Q: What does GGA-PBEsol give for Cd4Pb2SSe5 [P3m1]?
A: The heat of formation is -0.47 eV/atom.

Task: estimate the r²SCAN result for Ca2Rh3As [R-3m] (+0.5% biaxial strain in the (0001) plane).
Answer: V/N 17.6 A^3/atom

Q: What does HSE give for LaVO<sub>4</sub> [I4<sub>1</sub>/a]?
A: The heat of formation is -3.13 eV/atom.

Q: What does r²SCAN give for ScTe [P-6m2]?
A: The V/N is 25.5 A^3/atom.
When ScTe (P63/mmc) is measured, the volume is 24.71 Å³/atom (293 K, diffraction).